DFT results

Mg4GeSe2S3 (space group Cm)
functional: PBEsol
density: 3.710 g/cm³
mean distance to the nearest neighbour: 2.607 Å
lattice constant a: 11.88 Å
lattice constant b: 5.367 Å
lattice constant c: 8.406 Å
β of the conventional cell: 134.9 °

SrMg2N2 (space group P-3m1), +2% biaxial strain in the (0001) plane, other dimensions held
functional: PBEsol
energy relative to the unstrained cell: 8.144 meV/atom
mean in-plane stress, positive in tension: 4.468 GPa

CaY2GeO6 (space group R-3, #148)
functional: PBEsol
hole mass (harmonic mean over directions): 1.595 m_e
shear modulus (Hill average): 64.16 GPa
Young's modulus (Hill average): 163.3 GPa
elastic constant C11: 266.9 GPa
elastic constant C12: 104.2 GPa

Cs4TlBr5 (space group I4, #79), -0.5% biaxial strain in the (001) plane
functional: HLE16
mean electronic relative permittivity: 2.271
long-wavelength refractive index (mean over directions): 1.507
birefringence (extraordinary less ordinary index): -0.010

SnVSe2Te2 (space group P3m1, #156)
functional: PBEsol+DMFT
largest lasting moment of a d shell in the paramagnet: 0.772 μB
largest instantaneous moment of a d shell: 1.993 μB
mass enhancement of the quasiparticles: 1.570

PdSnIn2 (space group Cmmm)
functional: r2SCAN-L
density of states within about 0.2 eV of the Fermi level: 0.546 states/eV per atom
mean Fermi velocity: 7.344 10⁵ m/s

YScIn2N4 (space group C2/m, #12)
functional: r2SCAN+D3(BJ)-ATM
remark: without LO-TO splitting
top optical phonon: 600 cm-1

PdAl2 (space group Fm-3m, #225), +2.4% biaxial strain in the (001) plane
functional: LAK
volume: 18 Å³/atom

V2MoO8 (space group Cmm2, #35), -2.25% uniaxial strain along [010]
functional: r²SCAN
volume: 13 Å³/atom
observed: unstrained V2MoO8 (Cmm2): volume 13.18 Å³/atom (diffraction)

K3F2Br (space group Immm, #71), +1.5% uniaxial strain along [100]
functional: PBEsol
volume: 25 Å³/atom

Si3C (space group P-3m1), +3% uniaxial strain along [11-20]
functional: r²SCAN
density of states within about 0.2 eV of the Fermi level: 0.139 states/eV per atom
energy relative to the unstrained cell: 6.907 meV/atom
uniaxial stress, positive in tension: 4.953 GPa

PbGeSi4 (space group Cm, #8)
functional: r2SCAN+rVV10
remark: doubtful: it includes the strain energy of another functional's geometry
energy of formation: 0.2 eV/atom

thortveitite-type Sc2Si2O7, +0.5% uniaxial strain along [001]
functional: MACE-MPA-0+D3(BJ) (machine-learned potential)
energy relative to the unstrained cell: 0.148 meV/atom
uniaxial stress, positive in tension: 0.815 GPa

Li2CuRh3S6 (space group R-3)
functional: HSE06
computed band gap: 1.6 eV

HfPt2S6 (space group C2/m, #12)
functional: r2SCAN+rVV10
energy of formation: -0.9 eV/atom

RhZr2 (space group I4/mcm, #140)
functional: HSEsol
volume: 19 Å³/atom